Simulation summary

LaHfNO2 (Pmma, #51) by DFT (PBEsol) -> V/N 13.8 Å3/atom
Pb2ZrGeO6 (Amm2, #38) by PET-MAD-S 1.6 (machine-learned potential) -> V/N 13.7 Å3/atom
novgorodovaite (CaCH2O3Cl), (001) plane strained biaxially by -1% by PET-OMat-S+D3(BJ) (machine-learned potential) -> V/N 11.6 Å3/atom; vs experimental value: unstrained CaCH2O3Cl (C2/m): volume = 11.88 Å³/atom (diffraction)
Hf2Au intermetallic (I4/mmm, #139), (001) plane strained biaxially by +4.5% by PET-OMat-S (machine-learned potential) -> V/N 21.0 Å3/atom; vs experimental value: unstrained Hf2Au (I4/mmm): volume = 20.19 Å³/atom (diffraction)
AlBP2 (R3m) by MACE-MPA-0 (machine-learned potential) -> V/N 16.1 Å3/atom
hafnium zirconium tin sulfide HfZrSn2S8 (P3m1, #156), (0001) plane strained biaxially by +0.8% by PET-OMAD-S+D3(BJ) (machine-learned potential) -> V/N 21.1 Å3/atom
anti-CdCl2-type Cs2O (R-3m), -1.2% biaxial strain in the (0001) plane by r2SCAN+D3(BJ) -> V/N 32.4 Å3/atom; vs experimental value: unstrained Cs2O (R-3m): volume = 33.10 Å³/atom (diffraction)
lithium titanium oxide LiTiO3 (P4mm, #99) by r2SCAN+rVV10 -> V/N 11.5 Å3/atom